DFT results

Experimentally, AlN (F-43m) has a smallest direct gap of 5.93 eV (film, spectroscopic ellipsometry). At the DFT-HSE06 level, AlN [P4_2/mnm] (at 6 GPa) shows a calculated E_g (direct) of 5.423 eV.
According to GW (G0W0 from r2SCAN), Ba2AuP [R3m] has a calculated E_g (direct) of 1.454 eV.
At the ωB97X level, GaAl2PAs2 [P3m1] (+2.4% biaxial strain in the (0001) plane) shows a calculated E_g (direct) of 6.226 eV, a total energy per atom referenced to zero strain of 14.14 meV atom⁻¹ and a mean in-plane stress σ_∥ (positive = tensile) of 4.466 GPa.
At the DFT-HSE06 level, cubic HgF2 shows a calculated E_g (direct) of 2.876 eV.
According to DD-r2SCANH, InGa2Al3As6 [P3m1] (+1.5% biaxial strain in the (0001) plane) has a calculated E_g (direct) of 1.319 eV.
At the HSE06+D3(BJ) level, ordered AlSe0.5S0.5 [R3m] (on the lattice of Ga2SeS) shows a calculated E_g (direct) of 3.116 eV.
At the DFT-HSE06 level, K2Li4AsSb [Pmm2] shows a calculated E_g (direct) of 1.289 eV.
According to DD-r2SCANH, KLi2VO4 [I-42m] (at 2.5 GPa) has a calculated E_g (direct) of 7.316 eV.